Calculated properties

GGA-PBEsol predicts that Cu₂Sn [P4/nmm] (compare: elements) has a volume V from the PBE functional revised for solids (PBEsol) of 15.42 A^3/atom and a PBEsol formation energy of -0.014 eV/atom.

GGA-PBEsol predicts that C₄HfNb₅ [C2/m] (compare: mixture) has a volume V from the PBE functional revised for solids (PBEsol) of 13.08 A^3/atom and a PBEsol formation energy of -0.620 eV/atom.

GGA-PBEsol gives Sc3RhSi3 [Pnma] (compare: mixture) a volume V from the PBE functional revised for solids (PBEsol) of 16.71 A^3/atom, a PBEsol formation energy of -1.030 eV/atom and a largest atomic magnetic moment calculated with the PBEsol functional of 0.00 Bohr magnetons.

GGA-PBEsol predicts that LaAg2Bi2 [Cmcm] (compare: mixture) has a volume V from the PBE functional revised for solids (PBEsol) of 25.12 A^3/atom and a PBEsol formation energy of -0.480 eV/atom.

GGA-PBEsol predicts that AsB₂₄Ti₁₁ [R3̄m] (compare: mixture) has a volume V from the PBE functional revised for solids (PBEsol) of 8.52 A^3/atom and a PBEsol formation energy of -0.921 eV/atom.

GGA-PBEsol predicts that Fe2P-type GePd₂ (compare: elements) has a volume V from the PBE functional revised for solids (PBEsol) of 14.70 A^3/atom and a PBEsol formation energy of -0.584 eV/atom.

GGA-PBEsol predicts that hardystonite (Ca₂O₇Si₂Zn) (compare: mixture) has a volume V from the PBE functional revised for solids (PBEsol) of 12.61 A^3/atom and a PBEsol formation energy of -2.812 eV/atom. Experiment gives it a volume of 12.80 Å³/atom (diffraction).

GGA-PBEsol predicts that BaGe₂Mg₆ [P4/mmm] (compare: mixture) has a volume V from the PBE functional revised for solids (PBEsol) of 23.50 A^3/atom and a PBEsol formation energy of -0.278 eV/atom.

GGA-PBEsol predicts that CGe₂₃O₄₈ [C2] (compare: mixture) has a volume V from the PBE functional revised for solids (PBEsol) of 13.26 A^3/atom and a PBEsol formation energy of -1.625 eV/atom.

GGA-PBEsol gives Ru₂TaTi [Fm3̄m] (compare: mixture) a volume V from the PBE functional revised for solids (PBEsol) of 14.83 A^3/atom and a PBEsol formation energy of -0.529 eV/atom.